{"compound": "Bi2Te2S", "space_group": "P2_1/m", "method": "r²SCAN+rVV10", "mean force-constant self-term for Bi [N/m]": 73, "mean force-constant self-term for Te [N/m]": 62, "mean force-constant self-term for S [N/m]": 80}
{"compound": "Cu2ZnSiSe2S2", "space_group": "C2", "system": "absolute temperature 300 K", "method": "r2SCAN", "a-axis lattice thermal conductivity [W m-1 K-1]": 5.7, "lattice thermal conductivity along the b axis [W m-1 K-1]": 5.8, "κ_L,c [W m-1 K-1]": 5.9}
{"compound": "alpha-RuP4", "space_group": "P2_1/c", "system": "negative charge carriers (e⁻)", "method": "HSE06+SOC", "Seebeck coefficient α for a doping density of 1e+18/cm³ at 600 K [μV/K]": -725, "Seebeck coefficient α for a doping density of 1e+19/cm³ at 600 K [μV/K]": -527, "Seebeck coefficient α for a doping density of 1e+20/cm³ at 600 K [μV/K]": -331, "Seebeck coefficient α for a doping density of 1e+21/cm³ at 600 K [μV/K]": -148}
{"compound": "γ-BiB3O6", "space_group": "P2_1/c", "method": "r2SCAN", "average frequency weighted by the Bi partial VDOS [cm^-1]": 98, "average frequency weighted by the B partial VDOS [cm^-1]": 842, "average frequency weighted by the O partial VDOS [cm^-1]": 573}
{"compound": "CoAlO3", "space_group": "R-3", "system": "absolute temperature 600 K", "method": "r²SCAN+U", "frequency at 50% cumulative lattice thermal conductivity [cm^-1]": 147, "frequency at 90% cumulative lattice thermal conductivity [cm^-1]": 346}
{"compound": "Sr2GeAsN", "space_group": "P2_1/m", "method": "r2SCAN", "RMS atomic displacement (As, a axis, 298 K) [Å]": 0.105, "root mean square displacement (RMSD) of As along the crystallographic b axis at 298 K [Å]": 0.096, "298 K rms displacement ⟨u_c²⟩^(1/2) of arsenic atoms [Å]": 0.114, "RMS atomic displacement (N, a axis, 298 K) [Å]": 0.091, "root mean square displacement (RMSD) of N along the crystallographic b axis at 298 K [Å]": 0.108, "298 K rms displacement ⟨u_c²⟩^(1/2) of nitrogen atoms [Å]": 0.123}
{"compound": "alpha-BeSO4", "method": "r2SCAN", "total (electronic + ionic) dielectric constant": 4.3}
{"compound": "TaNiAs", "space_group": "Pnma", "method": "r²SCAN+SOC", "remark": "The undoped crystal's own electrons and holes change the coefficient by 10 μV/K or more up to 10²¹ per cm³ at 300 K, up to 10²¹ at 600 K and up to 10²¹ at 900 K, and the second set's often at heavier doping and lower temperature too. Those values hang on the overlap, and on giving electrons and holes the same relaxation time. r2SCAN can close a real gap. HSE06 gives these bands no gap", "undoped thermopower at 300 K with ∇T along c [μV/K]": 59, "undoped thermopower at 600 K with ∇T along c [μV/K]": 47, "undoped thermopower at 900 K with ∇T along c [μV/K]": 31}
{"compound": "NiHfF6", "space_group": "R-3", "method": "r²SCAN+U", "F_vib(50 K) [meV per atom]": 51, "F_vib(100 K) [meV per atom]": 49, "F_vib(200 K) [meV per atom]": 35, "F_vib(298 K) [meV per atom]": 14, "F_vib(600 K) [meV per atom]": -93, "F_vib(1000 K) [meV per atom]": -291}
{"compound": "CsRbHgBr4", "space_group": "P2_1/m", "method": "r²SCAN+rVV10", "remark": "has imaginary modes", "most negative vibrational frequency of the lattice [cm^-1]": -18, "maximum phonon wavenumber [cm^-1]": 188, "highest long-wavelength LO phonon frequency ω_LO [cm^-1]": 188}
{"compound": "WO3", "space_group": "Pbcm", "system": "W 4f7/2", "method": "HSE06", "E_B referred to the valence-band maximum (VBM) [eV]": 32.78}
{"compound": "La5O2NS4", "space_group": "C2/m", "method": "r²SCAN+SOC", "undoped Seebeck coefficient α at 900 K (scattering rate ∝ DOS) [μV/K]": 74}
{"compound": "Ag2TiTeO6", "space_group": "R3", "method": "r²SCAN+SOC", "remark": "The undoped crystal's own electrons and holes change the coefficient by 10 μV/K or more up to 10¹⁸ per cm³ at 900 K, and the second set's often at heavier doping and lower temperature too. Those values hang on the gap, and on giving electrons and holes the same relaxation time. r2SCAN usually makes a gap too narrow. HSE06 gives these bands a gap of 2.41 eV", "900 K intrinsic carrier concentration [per cm³]": 1.5e+17}
{"compound": "BaSrMgSb2", "space_group": "Cmc2_1", "method": "r²SCAN+rVV10 and r²SCAN", "Frohlich constant for electrons": 0.843, "electron polaron binding energy E_p [meV]": 16, "electron effective mass including polaronic renormalisation [m0]": 0.36, "Fröhlich α (holes)": 0.948, "hole polaron stabilization energy [meV]": 18, "polaron mass for holes [m0]": 0.48}
{"compound": "Ag2CdSiS4", "space_group": "I-42m", "system": "at 300 K", "method": "r2SCAN", "lattice contribution to the thermal conductivity [W m-1 K-1]": 0.65, "lattice thermal conductivity without isotope scattering [W m-1 K-1]": 0.65, "lattice thermal conductivity including grain-boundary scattering (100 nm grains) [W m-1 K-1]": 0.55, "thermal diffusivity α (lattice only) [mm²/s]": 0.39, "constant-volume heat capacity [MJ/(m³ K)]": 1.67, "C_v-weighted anharmonic phonon linewidth as % of frequency": 6.2}
{"compound": "Ge3Si13", "space_group": "P1", "method": "r2SCAN", "remark": "signs depend on the cell's orientation", "electronic contribution to the Pockels coefficient r33 [pm/V]": 0.01, "electronic contribution to the Pockels coefficient r22 [pm/V]": 0.01, "electronic contribution to the Pockels coefficient r61 [pm/V]": 0.01, "electronic contribution to the Pockels coefficient r12 [pm/V]": 0.01, "electronic contribution to the Pockels coefficient r51 [pm/V]": 0.00, "electronic contribution to the Pockels coefficient r43 [pm/V]": 0.00}
{"compound": "Ge5Te4S", "space_group": "Imm2", "system": "positive charge carriers (holes)", "method": "r²SCAN+SOC", "remark": "The undoped crystal's own electrons and holes change the coefficient by 10 μV/K or more up to 10¹⁹ per cm³ at 600 K and up to 10¹⁹ at 900 K, and the second set's often at heavier doping and lower temperature too. Those values hang on the gap, and on giving electrons and holes the same relaxation time. r2SCAN usually makes a gap too narrow. HSE06 gives these bands a gap of 0.47 eV", "maximum S²σ/τ at 300 K [×10¹⁰ W/(m K² s)]": 15, "maximum S²σ/τ at 600 K [×10¹⁰ W/(m K² s)]": 48, "maximum S²σ/τ at 900 K [×10¹⁰ W/(m K² s)]": 88}
{"compound": "Sr2Ag2ZrS5", "space_group": "C2/m", "system": "negative charge carriers (e⁻)", "method": "HSE06+SOC", "Seebeck coefficient α for a doping density of 1e+18/cm³ at 900 K [μV/K]": -609, "Seebeck coefficient α for a doping density of 1e+19/cm³ at 900 K [μV/K]": -416, "Seebeck coefficient α for a doping density of 1e+20/cm³ at 900 K [μV/K]": -222, "Seebeck coefficient α for a doping density of 1e+21/cm³ at 900 K [μV/K]": -58}
{"compound": "Ag(AsF6)2", "space_group": "P-1", "method": "r²SCAN+rVV10", "heat of formation [eV atom⁻¹]": -2.11}
{"compound": "PdSe", "space_group": "P42/m", "method": "r2SCAN", "volume [A^3/atom]": 20.1, "measured": "PdSe (P42/mbc): volume = 19.50 Å³/atom (153 K, diffraction)"}
{"compound": "CdBeSe2", "space_group": "I-42d", "system": "absolute temperature 300 K", "method": "r2SCAN", "a-axis lattice thermal conductivity of a single 100 nm grain [W m-1 K-1]": 3.4, "κ_L ∥ b (within one 100 nm grain) [W m-1 K-1]": 3.4, "intragrain lattice thermal conductivity along c for a grain size of 100 nm [W m-1 K-1]": 2.5}
{"compound": "SrPdF4", "space_group": "I4/mcm", "method": "r2SCAN", "square root of the per-axis mean-square displacement (MSD) of Sr at 298 K [Å]": 0.094, "square root of the per-axis mean-square displacement (MSD) of Pd at 298 K [Å]": 0.087, "square root of the per-axis mean-square displacement (MSD) of F at 298 K [Å]": 0.118}
{"compound": "PbSbF7", "space_group": "P-1", "system": "negative charge carriers (e⁻)", "method": "r²SCAN+SOC", "Seebeck coefficient α for a doping density of 1e+18/cm³ at 600 K [μV/K]": -625, "Seebeck coefficient α for a doping density of 1e+19/cm³ at 600 K [μV/K]": -428, "Seebeck coefficient α for a doping density of 1e+20/cm³ at 600 K [μV/K]": -236, "Seebeck coefficient α for a doping density of 1e+21/cm³ at 600 K [μV/K]": -71}
{"compound": "Ho3GaS6", "space_group": "Cmc2_1", "system": "absolute temperature 600 K", "method": "r2SCAN", "median MFP of heat-carrying phonons [nm]": 30, "median group velocity v_g of the heat carriers [km/s]": 2.3, "median phonon lifetime (heat-carrying modes) [ps]": 12}